Simulation summary

hexagonal intermetallic LaGaAl (P6̄m2) | r2SCAN meta-GGA | spectral reflectance R(λ) at 450 nm: 48 % | spectral reflectance R(λ) at 550 nm: 45 % | spectral reflectance R(λ) at 633 nm: 45 % | spectral reflectance R(λ) at 650 nm: 46 %
Sr2Mg4Ag3Zn (P-4m2) | r2SCAN meta-GGA | L* value: 93 | a*: 0.00 | CIE b*: 3 | C* value in CIELAB color space: 3
LaAlGe (I41md) | r2SCAN meta-GGA | volume: 23.6 Å³/atom [observed: volume 23.23 Å³/atom (diffraction)]
rhombohedral Na₂ScReO₆ (sodium scandium rhenium oxide) (R3̄) | r²SCAN shifted to the HSE06 gap | threshold energy for direct absorption of 1 per micrometer: 3.23 eV | calculated onset energy in excess of the band gap E_g: 0.33 eV | threshold energy for direct absorption of 10 per micrometer: 3.52 eV | optical absorption coefficient for vertical transitions at a wavelength of 589 nm: 0.00 per μm | theoretical maximum power conversion efficiency of a 0.5 μm thick solar cell from direct absorption: 2.7 %
orthorhombic intermetallic ZrPd₄Pt (Cmmm) | r2SCAN meta-GGA | Im ε_inter at ħω = 0.5 eV: 47 | Im ε_inter at ħω = 0.75 eV: 40 | Im ε_inter at ħω = 1 eV: 35 | Im ε_inter at ħω = 1.25 eV: 31 | Im ε_inter at ħω = 1.5 eV: 26 | Im ε_inter at ħω = 2 eV: 26
Tm3Rh3Ga8 (Immm) | r2SCAN meta-GGA | ρλ product along the least favorable axis: 29.5 ×10⁻¹⁶ Ω m²
Ti4FeIr5 (P4/mmm) | r2SCAN meta-GGA | Im ε_inter at ħω = 3 eV: 27 | Im ε_inter at ħω = 5 eV: 13
tetragonal Ba₂Cu₃O₄Cl₂ (I4/mmm) | r2SCAN meta-GGA | shear modulus G: 26.4 GPa | E: 68.7 GPa | Poisson's ratio σ: 0.30 | density ρ: 4.66 g/cm3 | bulk modulus −V(∂P/∂V): 38.7 GPa | universal elastic anisotropy (A_U): 3.0
triclinic LuOsO₄ (lutetium osmium oxide) (P1̄) | r2SCAN meta-GGA | magnetization M: 0.00 μB per atom
hexagonal YNiP (yttrium nickel phosphide) (P6₃/mmc) | r2SCAN meta-GGA | first-neighbor distance r(Ni–P): 2.23 Å | first-neighbor distance r(Y–Ni): 2.96 Å
C10H8Br2CdCl2N2 (P21/c) | r²SCAN+rVV10 | first-neighbor distance r(H–C): 1.08 Å | first-neighbor distance r(N–C): 1.34 Å | closest C–C contact distance: 1.39 Å | first-neighbor distance r(C–Br): 1.89 Å | first-neighbor distance r(N–Cd): 2.36 Å | first-neighbor distance r(H–Cl): 2.63 Å
monoclinic GeVI₄ (C2/m) | r²SCAN+U+rVV10 | mean net atomic charge of Ge from Bader analysis: 0.75 e | mean net atomic charge of V from Bader analysis: 1.22 e | mean net atomic charge of I from Bader analysis: -0.49 e
orthorhombic intermetallic Ti₆MnRu₅ (Immm) | r2SCAN meta-GGA | volume: 14.2 Å³/atom
monoclinic Zn₂In₂F₇ (zinc indium fluoride) (C2/m) | r2SCAN meta-GGA | shear modulus G: 22.1 GPa | E: 59.7 GPa | Poisson's ratio σ: 0.35 | density ρ: 5.54 g/cm3 | bulk modulus −V(∂P/∂V): 64.6 GPa | universal elastic anisotropy (A_U): 1.1
tetragonal intermetallic Sc₄Mg₃In (I4/mmm) | r2SCAN meta-GGA | mean net atomic charge of Sc from Bader analysis: 1.06 e | mean net atomic charge of Mg from Bader analysis: -0.50 e | mean net atomic charge of In from Bader analysis: -2.72 e
tetragonal BaYCuCoO₅ (P4/nmm) | HSE06 hybrid DFT | maximum magnitude of the atomic-sphere moment μ(Co): 2.82 μ_B | maximum magnitude of the atomic-sphere moment μ(Cu): 0.68 μ_B | maximum magnitude of the atomic-sphere moment μ(O): 0.30 μ_B
tetragonal SmNi₂Si₂ (samarium nickel silicide) (I4/mmm) | r2SCAN meta-GGA | mean net atomic charge of Sm from Bader analysis: 1.58 e | mean net atomic charge of Ni from Bader analysis: -0.57 e | mean net atomic charge of Si from Bader analysis: -0.22 e
rhombohedral BaNiSi₂ (barium nickel silicide) (R3̄m) | r2SCAN meta-GGA | Ba 5d partial density of states at the Fermi level per eV per Ba atom: 0.59 | Ni 3d partial density of states at the Fermi level per eV per Ni atom: 0.28 | Si 3p partial density of states at the Fermi level per eV per Si atom: 0.30
tetragonal Al₂AsP (P4̄m2) | r2SCAN meta-GGA | B/G ratio: 1.72 | speed of sound (longitudinal): 6.94 km/s | sound velocity v_T (shear mode): 3.97 km/s | mean sound velocity v_m: 4.41 km/s | Debye temperature θ_D: 471 K | minimum lattice thermal conductivity: 1.1 W/m-K
rhombohedral Co₂AuGe₄ (cobalt gold germanide) (R3̄m) | r2SCAN meta-GGA | formation enthalpy: -0.01 eV atom⁻¹
C8H8O (P21/c) | r²SCAN+rVV10 | principal EFG component V_zz at the O site: -17.9 ×10²¹ V/m² | (V_xx − V_yy)/V_zz at the O site: 0.24 | abs(C_Q) for O: 11.1 MHz | maximum oxygen nuclear quadrupole resonance (NQR) frequency: 3.30 MHz
BaLa2Mg2In2 (R-3m) | r2SCAN meta-GGA | Ba 5p electron count per atom (filled states): 6.0 | normalized first moment of the occupied Ba 5p projected density of states about E_F: -14.38 eV | La 5d electron count per atom (filled states): 2.4 | normalized first moment of the occupied La 5d projected density of states about E_F: -1.62 eV | La 4f electron count per atom (filled states): 0.1 | normalized first moment of the occupied La 4f projected density of states about E_F: -0.98 eV
orthorhombic intermetallic EuBi₂ (Cmcm) | r²SCAN+rVV10 | closest Bi–Bi contact distance: 3.17 Å | first-neighbor distance r(Eu–Bi): 3.36 Å
monoclinic PaI₃Br (C2/m) | r²SCAN+rVV10 | first-neighbor distance r(Pa–Br): 2.90 Å | first-neighbor distance r(Pa–I): 2.93 Å